Computed values

Nb<sub>2</sub>W<sub>2</sub>S<sub>7</sub>Se in P3m1 / r2SCAN+D3(BJ) / volume per atom 19 Å^3/atom
Ge<sub>2</sub>BiSbTe<sub>6</sub> in Cm / PET-MAD-S 1.6 (machine-learned potential) / E<sub>f</sub> -0.1 eV per atom
Ag<sub>3</sub>InAl<sub>2</sub>Se<sub>6</sub> in I-4 / PET-MAD-S 1.6 (machine-learned potential) / B<sub>0</sub> 52 GPa
NbPtIn in P-62m / GGA-PBEsol / DOS near E<sub>F</sub> (about ±0.2 eV) 0.814 states/eV per atom
C<sub>3</sub>H<sub>6</sub>NSb in C2/c, under 1 GPa / r2SCAN+D3(BJ) / unit cell dimension a 10.60 Å / lattice constant b 6.034 Å / c lattice constant 15.73 Å / mass density 2.497 g cm⁻³ / average distance from each atom to its closest neighbor 1.195 Å / shortest H nearest-neighbour distance 1.085 Å [expt.: C3H6NSb (C2/c): a = 11.313, b = 6.175, c = 16.701 Å (single crystal, 173 K, single-crystal X-ray diffraction, on the paper's own axes)]
BaSrNi<sub>2</sub>Rh<sub>4</sub>In<sub>8</sub> in P2/m, fixed BaSrIr<sub>2</sub>Rh<sub>4</sub>In<sub>8</sub> cell / HISS+SOC / calculated band gap E<sub>g</sub> 0.0 eV
BaAuZn2Ge in I4mm / GGA-PBEsol (remark: without LO-TO splitting) / highest Γ-point phonon frequency 184 1/cm
Pd6Pt in C2/m / GGA-PBEsol (remark: without LO-TO splitting) / highest Γ-point phonon frequency 215 1/cm
Ca2CeAgS4 in P2/m / MACE-MPA-0 (machine-learned potential) (remark: without LO-TO splitting) / highest Γ-point phonon frequency 266 1/cm
CoNi<sub>7</sub>B<sub>4</sub> in Cmm2 / r²SCAN / calculated band gap E<sub>g</sub> 0.0 eV
SrGeS3 in Pm-3m / TM / volume per atom 21 Å^3/atom
Ag2HgSiSTe3 in Cm / PET-MAD-S 1.6 (machine-learned potential) / B<sub>0</sub> 28 GPa
dimorphite (As<sub>4</sub>S<sub>3</sub>), under 2 GPa / HSE06+D3 / unit cell dimension a 8.845 Å / lattice constant b 7.614 Å / c lattice constant 9.935 Å / mass density 3.930 g cm⁻³ / average distance from each atom to its closest neighbor 2.212 Å / shortest S nearest-neighbour distance 2.208 Å [expt.: As4S3 (Pnma): a = 9.12, b = 7.99, c = 10.1 Å (diffraction, on the paper's own axes); As4S3 (α-dimorphite, Pnma) at ambient pressure: density 3.57 g/cm³ (X-ray density, X-ray diffraction)]
ZrCo<sub>4</sub>Al<sub>5</sub> in P4/mmm / MACE-MPA-0 (machine-learned potential) / volume per atom 13 Å^3/atom
Am<sub>4</sub>AsP<sub>3</sub> in Pm-3m / GGA-PBEsol / volume per atom 23 Å^3/atom
MgAl2Se2S2 in C2 / r²SCAN (remark: doubtful) / m<sub>h</sub>* (harmonic average over directions) 1.390 m_0
FeRu<sub>2</sub>Ga in Fm-3m, under 6 GPa / SevenNet-0 (machine-learned potential) / volume per atom 13 Å^3/atom
Ta<sub>5</sub>NbMo<sub>6</sub> in Immm, -4.5% (100) biaxial strain / MVS / DOS near E<sub>F</sub> (about ±0.4 eV) 0.644 states/eV per atom
Ta<sub>2</sub>Pd<sub>4</sub>Hg<sub>3</sub> in C2/m, fixed Ta<sub>2</sub>Pd<sub>4</sub>Au<sub>3</sub> cell / GGA-PBEsol / average distance from each atom to its closest neighbor 2.743 Å / mean distance between the mercury site and the 12 closest atoms 2.821 Å
In3Al2P2Sb3 in R3m, +2.4% uniaxial strain along [1-100] / r²SCAN / unit cell dimension a 4.417 Å / c lattice constant 52.94 Å / mass density 4.674 g cm⁻³ / average distance from each atom to its closest neighbor 2.591 Å / shortest Al nearest-neighbour distance 2.361 Å / distance from aluminum to the furthest atom in its first coordination sphere 2.693 Å
CsInSe in P4/nmm / DFT-LDA / absorption edge at α = 10 μm⁻¹ 1.802 eV / reflectivity at 589 nm 35.07 % / refractive index at a wavelength of 589 nm 3.759 / optical constant k at λ = 589 nm 0.713 / refractive index at a wavelength of 193 nm 1.163 / optical constant k at λ = 193 nm 1.280
pyrite-type PbO2 in Pa-3 / mBEEF / volume per atom 13 Å^3/atom [expt.: PbO2 (P42/mnm): volume 13.87 Å³/atom (diffraction)]
CrFe<sub>3</sub> in Pm-3m / r2SCAN+SOC (remark: doubtful) / magnetic moment per atom 1.0 μB/atom
RhPd in I4<sub>1</sub>/amd / r²SCAN / DOS near E<sub>F</sub> (about ±0.2 eV) 1.661 states/eV per atom / average electron speed at the Fermi level 3.122 10⁵ m/s